formula  space group  case  method  remark  result  experiment
Ni3AgSn2Bi  Cm  (010) surface, 10.4 Å film  LDA  -  WF 4.68 eV  -
MgAgZn₂Se₄  I-42m  -  HSE06  -  DOS within ~0.4 eV of EF 0.447 states/eV per atom  -
(110) PtAg₂Cu₃ surface  Pmmm  d_slab = 8.8 Å  PBEsol  -  specific surface energy 1.30 J/m2  -
NbMoW₁₂Al₂  C2/m  -  HISS  -  DOS within ~0.4 eV of EF 0.388 states/eV per atom; E_mix (ref. MoW₆Al and NbW₆Al, both R-3m) -0.912 meV/atom  -
NpSe₃  P2₁/m  -  r²SCAN+D3(BJ)  -  magnetic moment 0.75 Bohr magnetons per atom  -
BeZn2TeSe2  Cm  -  PET-OMAD-S+D3(BJ) (machine-learned potential)  -  bulk modulus B 66 GPa  -
MgHf₂Pd₉  P4/mmm  neutral v_Pd defect (site 2 of 4), 24-atom supercell, elemental reference states  PBEsol  -  formation energy 2.21 eV  -
(010) Cd₄HgTe₅ surface  Cm  d_slab = 6.9 Å  HSE06  -  calculated band-gap energy 2.04 eV  bulk Cd4HgTe5 (alloy, F-43m): band gap = 1.05 eV (300 K, optical transmission)
Ti₄VPd₃  P4/mmm  -  GAM  doubtful: it includes the strain energy of another functional's geometry  E_form -0.26 eV per atom  -
Sr₂NiSi₃  Pmm2  Co_Ni defect, sublattice concentration 1/4  MACE-MPA-0 (machine-learned potential)  -  ΔE_sub 0.48 eV  -
Pb4TeSO10  Cm  -  r2SCAN  -  E_form -1.32 eV per atom  -
Ru₃Cu₈  C2/m  Ag_Ru defect (next to 11 Cu and 1 Ru), sublattice concentration 1/9  optPBE-vdW  -  DOS within ~0.4 eV of EF 0.957 states/eV per atom  -
CaAuZn₃  -  (100) slab, with a thickness of about 8 Å  r2SCAN  doubtful  DOS within ~0.2 eV of EF 0.462 states/eV per atom  -
γ-Nb4N3  I4/mmm  Cd substituting for Nb (5-fold site), 1 in 20  optB86b-vdW  -  DOS within ~0.4 eV of EF 0.410 states/eV per atom  -
Hf₇C₃  R-3m  neutral v_Hf defect (site 2 of 4), supercell size: 30 atoms, chemical potential limit: Hf-rich  optB88-vdW  doubtful: it includes the strain energy of another functional's geometry  formation energy 7.42 eV  -
Cd₇ZnSe₅Te₃  P3m1  neutral v_Cd defect (site 5 of 7), 48-atom host supercell  HSE06  -  calculated occupied-unoccupied gap 0.000 eV; largest local spin magnetic moment μ_spin 0.092 μB  -
(001) MgPd₂ surface  Pnma  d_slab = 8.1 Å  r2SCAN  -  specific surface energy 1.50 J/m2  -
Cr4AlTe8  F-43m  -  PBEsol  -  DOS within ~0.4 eV of EF 0.334 states/eV per atom; spin polarisation near the Fermi level 64.81 %; largest local spin magnetic moment μ_spin 2.927 μB  -
(110) cubic Rb₃Bi surface  -  d_slab = 6.3 Å  HSE06  -  calculated band-gap energy 0.27 eV  -
Sc₂ZrCo₃  P4/mmm  -  optPBE-vdW  -  magnetic moment 0.22 Bohr magnetons per atom  -
Co6BSiGe  P-6  -  r2SCAN  -  DOS within ~0.4 eV of EF 0.783 states/eV per atom; spin polarisation near the Fermi level -68.53 %; largest local spin magnetic moment μ_spin 1.326 μB  -
TaSe2  P-6m2  O substituting for Se (site 3 of 4), 3.12% O  LDA  doubtful: the cells may differ in a second way, such as a distortion that only some of them made, so their differences needn't come from the stated change  DOS within ~0.4 eV of EF 0.650 states/eV per atom  -
In₄Se₃S  P3m1  -  rev-vdW-DF2  -  GH 14.26 GPa; modulus of elasticity (Hill average) 36.25 GPa; elastic stiffness constant C11 62.69 GPa; elastic stiffness constant C12 22.15 GPa  -
La₄AsN₃  Pm-3m  -  PBEsol+D3(BJ)  -  calculated band-gap energy 0.00 eV  -
(110) Ta₂WAl surface  P4/mmm  d_slab = 9.4 Å  vdW-DF3-opt2  -  DOS within ~0.2 eV of EF 0.777 states/eV per atom  -
Rh₅PtAl₆  Cmmm  neutral v_Rh defect (site 3 of 3), 36-atom host supercell  HSE12s  -  DOS within ~0.4 eV of EF 0.240 states/eV per atom  -
Heusler FeCo₂Ge  -  Pd_Co defect, sublattice concentration 1/16  r2SCAN  -  a-axis length 5.746 Å; doped-site bond distance d_avg, averaged over the 8 nearest neighbours 2.565 Å; volume change per atom 2.231 %  -
Cs₂In₂As₂O  C2/m  -  HSE06  -  atomic volume 30.3 A^3/atom  -
(10-11) V₇Fe₆ surface  R-3m  d_slab = 4.0 Å  PBEsol+SOC  doubtful  magnetic moment 1.03 Bohr magnetons per atom  -
Co₂Pt  -  (110) slab, roughly 7 Å in thickness, corresponding to a {100} face of the cubic parent  BEEF-vdW  -  WF 5.25 eV  -
Ca₂SiSe₄  Cmmm  -  r2SCAN  -  E_form -1.34 eV per atom  -
Sr₅Si₂As  Fmmm  -  PBEsol  -  DOS within ~0.4 eV of EF 0.369 states/eV per atom  -